Q: What does PBEsol give for zinc-blende GaN [F-43m] (remark: without LO-TO splitting)?
A: The highest zone-center phonon is 534 cm⁻¹.
In experiments on it, the highest zone-centre phonon is 552 cm⁻¹.

Task: estimate the PBE result for monoclinic Sc2Al3BN6 [Cm].
Answer: electron effective mass 0.87 electron masses

Q: What does PBEsol give for rhombohedral HfZr2Ti2N5 [R3m] (+2.4% equibiaxial strain in (0001))?
A: The volume is 11.0 Å³ per atom.

Task: estimate the PW91 result for monoclinic PdPtGeSi [Pm] (-4.5% equibiaxial strain in (100)).
Answer: density of states at the Fermi level 0.265 states/eV per atom

Q: What does r2SCAN give for HfZrO4 [R-3m]?
A: The lattice constant a is 3.580 Å, the lattice constant c is 17.54 Å, the density is 8.541 g/cm³, the mean distance to the nearest neighbour is 2.183 Å, the shortest distance from O to its first shell of neighbours is 2.175 Å and the longest distance from O to its first shell of neighbours is 2.208 Å.

Task: estimate the PBEsol result for cubic ordered InP0.5As0.5 [F-43m] (-2.4% equibiaxial strain in (001)).
Answer: volume 26.0 Å³ per atom

Q: What does r2SCAN give for rhombohedral Li2NbVF6 [R3] (shear strain of +1.12% between the [0001] and [11-20] directions) (remark: doubtful)?
A: The electron effective mass is 5.57 electron masses.

Q: What does PBEsol give for orthorhombic Ti2Au3In3 [Amm2] (pressure: 1.5 GPa)?
A: The lattice constant a is 4.708 Å, the lattice constant b is 6.079 Å, the lattice constant c is 10.10 Å, the density is 11.85 g/cm³, the mean distance to the nearest neighbour is 2.836 Å and the shortest distance from In to its first shell of neighbours is 2.863 Å.

Task: estimate the PBE result for SnSi3 [R3m].
Answer: calculated band gap 0.15 eV

Task: estimate the SevenNet-0 (machine-learned potential) result for cubic LuHgSn [F-43m].
Answer: volume 26.7 Å³ per atom

Q: What does PBE give for monoclinic MgCdCu4O6 [Cm] (remark: doubtful)?
A: The magnetic moment is 0.15 μB per atom.

Q: What does r2SCAN+D4 give for monoclinic BaS2 [C2/c]?
A: The shear modulus (Hill average) is 14.37 GPa, the Young's modulus (Hill average) is 38.40 GPa, the Poisson's ratio (Hill average) is 0.336, the longitudinal speed of sound in a polycrystal is 3.920 km/s, the transverse speed of sound in a polycrystal is 1.947 km/s and the elastic Debye temperature is 210.7 K.

Task: estimate the LDA result for tetragonal ScGaAlN3 [I4mm].
Answer: hole mass (harmonic mean over directions) 0.311 m_e

Q: What does PBE+D3 give for tetragonal CdHgBr2I2 [P-4m2]?
A: The electron effective mass is 0.26 electron masses.

Task: estimate the PBEsol result for rhombohedral Sb (+1% equibiaxial strain in (0001)).
Answer: lattice constant a 4.370 Å, lattice constant c 10.94 Å, density 6.705 g/cm³, mean distance to the nearest neighbour 2.943 Å, shortest distance from Sb to its first shell of neighbours 2.943 Å and longest distance from Sb to its first shell of neighbours 3.302 Å
When unstrained Sb (A7, R-3m) is measured, the density is 6.62 g/cm³. When unstrained Sb (A7, alpha-arsenic type, R-3m) is measured, a = 4.3, c = 11.252 Å.

Q: What does PBEsol give for monoclinic Fe4PtNi5 [P2/m]?
A: The formation energy is -0.05 eV per atom.

Q: What does PBE give for tetragonal Zr2Co2In [P4/mbm]?
A: The calculated band gap is 0.00 eV.

Q: What does PET-OMAD-S+D3(BJ) (machine-learned potential) give for trigonal Mg3STe2 [P3m1]?
A: The elastic constant C44 is 9.48 GPa, the Poisson's ratio (Hill average) is 0.375, the longitudinal speed of sound in a polycrystal is 4.084 km/s, the transverse speed of sound in a polycrystal is 1.827 km/s and the elastic Debye temperature is 201.3 K.

Q: What does r2SCAN give for monoclinic ordered Ta0.25Nb0.75P [C2/m]?
A: The volume is 16.3 Å³ per atom.

Task: estimate the PBE+U result for tetragonal Ba5Mn2SbO10 [I4/mmm].
Answer: volume 16.5 Å³ per atom

Q: What does SevenNet-l3i5 (machine-learned potential) give for monoclinic InAl2N3 [Cc] (-2.25% equibiaxial strain in (001))?
A: The volume is 11.8 Å³ per atom.

Task: estimate the PBEsol result for bcc In.
Answer: density 7.414 g/cm³, mean distance to the nearest neighbour 3.221 Å, lattice constant a 3.719 Å and mean distance from the In site to its 8 nearest neighbours 3.221 Å
Experimentally, In (A6, I4/mmm) has a density of 7.31 g/cm³ (298 K).

Task: estimate the PBE result for orthorhombic TaNb4CN4 [Amm2].
Answer: formation energy -0.99 eV per atom

Q: What does PET-OMAD-S (machine-learned potential) give for rhombohedral ordered Mg0.5Zn0.5O [R-3m] (-0.8% equibiaxial strain in (0001))?
A: The volume is 9.4 Å³ per atom.